Simulation summary

According to MACE-MPA-0 (machine-learned potential), Ni₃CuSn₂ in #187 has a C44 of 15.25 GPa, a VRH Poisson's ratio of 0.407, a polycrystalline P-wave velocity of 4.239 km/s, a transverse wave speed cT in a polycrystalline solid of 1.680 km/s and an elastic-constant Debye temperature TD of 233.0 K.
According to PBE, lithium tantalate in #146 (R3-ordered, unlike-pair fraction 71%) has a density ρ of 6.300 g cm⁻³ and a mean nearest-neighbour distance of 1.953 Å. In experiments on LiTaO3 (3m, R3c), the density is 7.45 g/cm³ (single crystal).
According to PET-OMAD-S (machine-learned potential), GaSbP2 in P-4m2 has a mean atomic volume of 24.0 A^3/atom.
At the PET-MAD-S 1.6 (machine-learned potential) level, Ba₂ZrSi₂O₈ in #100 (+1.5% equibiaxial strain in (001)) shows an energy difference ΔE with respect to the unstrained lattice of 4.005 meV/atom and a mean biaxial stress (tension positive) of 2.814 GPa.
According to rVV10, Pb₂ZnF₆ in #139 has a density ρ of 7.697 g cm⁻³, a mean nearest-neighbour distance of 2.241 Å, a lattice parameter along the a axis of 4.027 Å, a unit-cell edge length c of 15.80 Å and a d_avg (F site to first-shell neighbours) of 2.576 Å.
According to PBEsol, Fe₉Co₅Ni₂ in #123 (-3.6% axial strain in the [100] direction) (remark: doubtful) has an energy difference ΔE with respect to the unstrained lattice of 5.390 meV/atom.
At the rVV10 level, GeSb₂SeTe₃ in #160 (-1.5% equibiaxial strain in (0001)) shows an out-of-plane strain normal to (0001) of 1.725 %.
According to PET-OMAD-S (machine-learned potential), CdBe₃Se₂Te₂ in #6 (remark: without LO-TO splitting) has a top zone-centre optical mode of 524 cm-1.
At the PBEsol level, RhCuAl₄ in #65 shows an average DOS within approximately ±0.2 eV of the Fermi level of 0.404 states/eV per atom.
According to PBE, rock-salt ZrN in Fm-3m has an average DOS within approximately ±0.2 eV of the Fermi level of 0.342 states/eV per atom, a mean Fermi speed of 9.956 10⁵ m/s, a shear modulus (VRH average) of 151.5 GPa, a VRH Young's modulus of 378.3 GPa, a C11 of 533.5 GPa and a C12 of 108.9 GPa. Experiment gives it a shear modulus of 160 GPa, a Young's modulus of 510 GPa (fcc), a C11 of 471 GPa (295 K, neutron scattering) and a C12 of 88 GPa (rock salt).
At the PBEsol level, InGaAl₂O₆ in #8 (+1.5% equibiaxial strain in (010)) shows a longest Al–neighbour distance in the first coordination sphere of 2.058 Å and an out-of-plane strain normal to (010) of -0.845 %.
According to BLYP+SOC, Ge₅Sn₃ in #156 (-3.6% axial strain in the [0001] direction) has a mean atomic volume of 30.0 A^3/atom.
According to PBEsol, CdCuSSe in R3m (on the lattice of CdMnSSe) has a mean nearest-neighbour distance of 2.604 Å and a Cu-site bond length averaged over the 6 nearest neighbours of 2.573 Å.
At the MACE-MPA-0+D3(BJ) (machine-learned potential) level, perovskite yttrium chromite (-1% equibiaxial strain in (100)) (remark: not the ground state) shows an energy difference ΔE with respect to the unstrained lattice of 2.103 meV/atom and a mean biaxial stress (tension positive) of -3.027 GPa.
According to PBE, Na2PtO3 in Fddd (-1% biaxial strain in the (001) plane) (remark: doubtful) has an electron band mass of 1.76 m_e.
According to PBEsol, a sheet of Ga₂Sb₂S₃Te₂Se has a directional harmonic mean hole mass ⟨1/mh*⟩⁻¹ of 0.243 m_e.
According to PBE0, zincblende cadmium selenide in #216 has a calculated minimum vertical band gap of 2.045 eV. In the lab, CdSe (F-43m) shows a band gap of 1.7 eV (zincblende, 300 K).
According to LDA, K2TeCl3I3 in R3m has an electron band mass of 0.44 m_e.
At the r²SCAN level, a sheet of SnGeBi₄Se₈ (-1.2% in-plane biaxial strain) (remark: doubtful) shows an electron affinity χ of 5.53 eV.
According to PBEsol, fct iron platinum has a lowest q = 0 optical phonon frequency ν_opt (minus sign if imaginary) of 167.1 cm-1.
At the PBE level, hcp niobium metal in #194 shows an average DOS within approximately ±0.2 eV of the Fermi level of 1.404 states/eV per atom and a structural energy difference ΔE relative to the bcc phase of 292.9 meV/atom.
According to PBE, AlSbP₂Cl₂ in #10 has a mean atomic volume of 23.1 A^3/atom.
At the PET-OMat-S (machine-learned potential) level, In₂As₂AlP₅ in #160 shows a bulk modulus B of 55 GPa.
At the PBE level, PZT 50/50 in #160 shows a density ρ of 7.778 g cm⁻³, a mean nearest-neighbour distance of 2.067 Å, a lattice parameter along the a axis of 5.777 Å and a unit-cell edge length c of 14.39 Å.
At the PBE level, BaZrPI in #160 (-1.6% equibiaxial strain in (101̄0)) (remark: doubtful) shows an average DOS within approximately ±0.2 eV of the Fermi level of 0.339 states/eV per atom.
According to PBEsol, zincblende zinc sulphide in #216 ((111)-plane biaxial strain: +2%, cell clamped out of plane) has an energy difference ΔE with respect to the unstrained lattice of 8.144 meV/atom.
At the revPBE level, rutile (titania) (-1% axial strain in the [100] direction) shows a calculated band gap Eg of 1.80 eV. Measurements on unstrained TiO2 (rutile, P42/mnm) find a band gap of 3.1 eV (nominal reported gap).
At the r²SCAN level, hcp iridium in #194 (P = 5 GPa) (remark: doubtful) shows a mean Fermi speed of 5.497 10⁵ m/s.
At the r²SCAN level, sodium manganese trifluoride in #221 (remark: not the ground state) shows a mean atomic volume of 14.1 A^3/atom. In the lab, NaMnF3 (Pnma) shows a volume of 12.76 Å³/atom (diffraction).
At the LDA (VWN) level, PtNi in P-6m2 shows an average DOS within approximately ±0.2 eV of the Fermi level of 1.737 states/eV per atom, a mean Fermi speed of 2.422 10⁵ m/s, a spin polarization ratio near the Fermi energy of -73.03 % and a largest local magnetic moment (spin contribution) of 0.799 μ_B. As measured, Ni0.5Pt0.5 (alloy, Fm-3m) has an ordered moment of 0.28 μB (for Ni, magnetic diffuse neutron scattering).
According to SevenNet-l3i5 (machine-learned potential), SnGe₂S₃ in #164 has an enthalpy of formation of -0.26 eV per atom.
According to MACE-MPA-0 (machine-learned potential), MnFe₂Ni₃ in #12 (-2% axial strain in the [100] direction) has a mean atomic volume of 11.3 A^3/atom.